ordered Sr0.25Ca0.75Te0.5S0.5 in Cmmm, +1.5% biaxial strain parallel to (001) / HSE / calculated direct gap Eg,dir 2.710 eV
NbAlO4 in F-43m / GW (G0W0 from HSE06) / calculated direct gap Eg,dir 7.696 eV
Mg2Zn3CdS2Se4 in P1, -3% biaxial strain in the (100) plane / HSE / calculated direct gap Eg,dir 2.809 eV / ΔE vs. the undeformed cell 15.16 meV/atom / mean in-plane stress (negative in compression) -3.479 GPa
ordered In0.6Ga0.2Al0.2N in R3m / GGA-PBEsol (remark: doubtful: the gap is so narrow that the bands may be crossed or inverted) / calculated direct gap Eg,dir 0.140 eV
CdHg2S2Se in Cmc21 / M06 / calculated direct gap Eg,dir 1.549 eV
InKTe2 in I4/mcm / r²SCAN / calculated direct gap Eg,dir 1.571 eV
HP1-SiS2, at 8 GPa / HSE06+D3 / calculated direct gap Eg,dir 3.167 eV
ordered Mg0.5Zn0.5S0.5Se0.5 in Pmm2 / HSE12 / calculated direct gap Eg,dir 3.515 eV
kesterite-type SnZnCu2S4, +3.6% biaxial strain in (001), no Poisson relaxation / HSE / calculated direct gap Eg,dir 1.262 eV / ΔE vs. the undeformed cell 22.49 meV/atom / mean in-plane stress (negative in compression) 4.556 GPa
Sr3SSe2 in P-3m1, at 1 GPa / HSE / calculated direct gap Eg,dir 3.713 eV
beta-PbO2 in P4_2/mnm, under uniaxial strain of -0.75% in the [100] direction / HSE / calculated direct gap Eg,dir 0.481 eV / ΔE vs. the undeformed cell 0.160 meV/atom / uniaxial stress (tension positive) -0.509 GPa
Al2S3 in Imm2 / GLLB-SC / calculated direct gap Eg,dir 4.043 eV; vs experiment: Al2S3 (α, P61): band gap = 4.1 eV (300 K)
Ag2BaF8 in I422 / N12-SX / calculated direct gap Eg,dir 4.067 eV
InGa4AsP4 in R3m / r2SCAN+D3(BJ) / calculated direct gap Eg,dir 1.258 eV
In7N3Sb4 in R3, at 6 GPa / HISS+SOC (remark: doubtful) / calculated direct gap Eg,dir 0.613 eV
Sc2S3 in C2/m, under uniaxial strain of -0.75% in the [010] direction / GGA-PBEsol / calculated direct gap Eg,dir 1.177 eV; vs experiment: unstrained Sc2S3 (Fddd): band gap = 2.8 eV
ordered Mg0.5Zn0.5O in P-4m2 / WC / calculated direct gap Eg,dir 1.905 eV; vs experiment: Mg0.5Zn0.5O (alloy, P63mc): band gap = 4.5 eV (film)
Al3NP2 in P6_3mc, at 7.5 GPa / BLYP / calculated direct gap Eg,dir 0.357 eV
LiGeN in P6_3mc / vdW-DF3-opt1 / calculated direct gap Eg,dir 2.496 eV
AlAgRb2Br6 in Fm-3m, at the lattice parameters of Rb2AgAlCl6 / GGA-PBEsol / calculated direct gap Eg,dir 1.031 eV
TaBa2RbO5 in Immm, +1.6% biaxial strain parallel to (010) / HSE / calculated direct gap Eg,dir 4.670 eV
HfSnK2Se4 in P2/m / HSE / calculated direct gap Eg,dir 0.792 eV
BiCaO2Cl in Cmcm / HSE / calculated direct gap Eg,dir 4.836 eV
SnMgPb3S5 in R3m, at the lattice parameters of Pb3CdSnS5 / r2SCAN-L / calculated direct gap Eg,dir 0.657 eV
Rh2O3(II)-type Ga2O3, under uniaxial strain of -1% in the [001] direction / r2SCAN+rVV10 / calculated direct gap Eg,dir 3.490 eV; vs experiment: unstrained Ga2O3 (β, C2/m): smallest direct gap = 4.9 eV (ARPES)
Y2BaO4 in Fd-3m, +0.75% biaxial strain parallel to (110) / HSE / calculated direct gap Eg,dir 5.216 eV
PbAgSeF in P4/nmm / N12 / calculated direct gap Eg,dir 1.575 eV
MgBa4S5 in R-3m / DSH / calculated direct gap Eg,dir 4.055 eV
WMo3S8 in P-6m2 / rVV10 / calculated direct gap Eg,dir 1.414 eV
RbTlPb2Cl6 in R3 / r²SCAN / calculated direct gap Eg,dir 3.418 eV
BiSr2I in R-3m, at the lattice parameters of Ca2BiI / SCAN0 / calculated direct gap Eg,dir 2.348 eV
ZnBeS2 in P3m1, under uniaxial strain of -1% in the [1-100] direction / GGA-PBEsol / calculated direct gap Eg,dir 3.106 eV